Q: What does r²SCAN give for Ca2VNbO6 (P4/mmm)?
A: The magnetization M is 0.2 μB/atom.

Task: estimate the GGA-PBEsol result for NiCu (#59).
Answer: magnetization M 0.1 μB/atom

Q: What does LDA give for Mn2AuSi (#123)?
A: The magnetization M is 0.0 μB/atom.

Q: What does r²SCAN give for Cu5MnF8 (#166)?
A: The magnetization M is 0.4 μB/atom.

Q: What does MS2 give for SrFeCO2 (P4/mmm) (spins alternating (110) planes)?
A: The magnetization M is 0.0 μB/atom.

Task: estimate the PBE+U result for RbSr2V3O10 (#123).
Answer: magnetization M 0.0 μB/atom

Task: estimate the LAK result for TaReS2Se2 (P-6m2).
Answer: magnetization M 0.1 μB/atom

Q: What does PBE+D3(BJ) give for Mo2VReS8 (#187)?
A: The magnetization M is 0.1 μB/atom.

Q: What does r²SCAN give for RuTaO4 (#65)?
A: The magnetization M is 0.2 μB/atom.

Task: estimate the LDA (VWN) result for FeNi (#123) (at the lattice parameters of FePd).
Answer: magnetization M 1.7 μB/atom
Experiment gives unstrained Fe0.5Ni0.5 (alloy, Fm-3m) a saturation moment per atom of 1.56 μB (single crystal, 300 K, disordered, volume magnetization).

Task: estimate the GGA-PBEsol result for lithiophilite (lithium manganese phosphate) (remark: not the ground state).
Answer: magnetization M 0.7 μB/atom

Q: What does GGA-PBEsol give for Co3Sn2 (#166) ((0001) plane strained biaxially by +4.5%, remaining dimensions unchanged)?
A: The magnetization M is 0.4 μB/atom.

Task: estimate the GGA-PBE result for Mn7Pd4Cu17 (#99).
Answer: magnetization M 0.2 μB/atom

Q: What does LDA give for CuZn3O4 (#12)?
A: The magnetization M is 0.1 μB/atom.

Task: estimate the GGA-PBE result for PtCoNi6 (#166).
Answer: magnetization M 0.7 μB/atom

Q: What does r²SCAN give for KZnFeF6 (Imma)?
A: The magnetization M is 0.0 μB/atom.

Q: What does WC give for FeCoPtNi (#47)?
A: The magnetization M is 1.4 μB/atom.
When Fe0.25Co0.25Ni0.25Pt0.25 (alloy, Fm-3m) is measured, the saturation moment per atom is 1.464 μB (magnetization isotherm at 50 K).

Task: estimate the LDA+U result for cobalt(II) chloride (CoCl2) (#12) (remark: not the ground state).
Answer: magnetization M 0.0 μB/atom

Q: What does r²SCAN give for austenite (iron) (remark: not the ground state)?
A: The magnetization M is 2.8 μB/atom.
In experiments on Fe (fcc, Fm-3m), the saturation moment per atom is 2.5 μB (film, metastable fcc, epitaxial, high-spin, lattice constant 3.65 A).

Q: What does RPBE give for MnCdO2 (#123) (remark: not the ground state)?
A: The magnetization M is 1.2 μB/atom.

Task: estimate the r²SCAN result for Co2Mn3FeO8 (R-3m).
Answer: magnetization M 0.8 μB/atom

Q: What does GGA-PBE give for CdMnAsCl (#160) ((10-10) plane strained biaxially by +2%, remaining dimensions unchanged) (remark: not the ground state)?
A: The magnetization M is 1.2 μB/atom.

Task: estimate the r²SCAN result for MnFePt2Ni4 (#47).
Answer: magnetization M 1.3 μB/atom

Task: estimate the GGA-PBE result for ferrous chloride (FeCl2) (#136) (remark: not the ground state).
Answer: magnetization M 1.3 μB/atom
When FeCl2 (R-3m) is measured, the saturation moment per atom is 1.467 μB (single crystal, in a saturating field, 4.2 K, saturation magnetisation above the metamagnetic transition).